Simulation summary

Calculations on PbAuI7 [C2/c] with GGA-PBE yield a ρ of 2.47 g cm⁻³, a ΔE vs. competing phases of 8 meV atom⁻¹ and a cohesive energy of the solid of 1.93 eV atom⁻¹.

Calculations on chalcopyrite ZnGeAs2 with GGA-PBE yield a volume of 23.5 Å³/atom. As measured, it has a volume of 22.40 Å³/atom (diffraction).

With r2SCAN+U, we obtain for SrCo2SbO6 [P312] a ρ of 5.19 g cm⁻³ and a ΔE vs. competing phases of 50 meV atom⁻¹.

Calculations on MoN [Pnma] with r²SCAN yield an E_f of -0.52 eV atom⁻¹. In the lab, MoN (phase not stated) shows a formation enthalpy of -17 kcal/mol.

With r2SCAN+U, we obtain for CdCrF4 [I4/mcm] (remark: the magnetic order is undecided) a total magnetic moment per atom of 0.67 μB per atom.

Calculations on PbFe2F6 [C2/c] with PBE+U yield a volume of 15.8 Å³/atom.

Calculations on Th3MnBi4N2 [P4/nmm] with r²SCAN yield a volume of 25.9 Å³/atom.

Calculations on Sc2HfO5 [Cmcm] with GGA-PBE yield a total magnetic moment per atom of 0.00 μB per atom.